Simulation summary

In experiments on unstrained LaZn5 (P6/mmm), the volume is 18.36 Å³/atom (296 K, diffraction). With SevenNet-0 (machine-learned potential), we obtain for LaZn5 in P6/mmm (-1.6% biaxial strain in the (0001) plane) a volume of 18 Å³ per atom.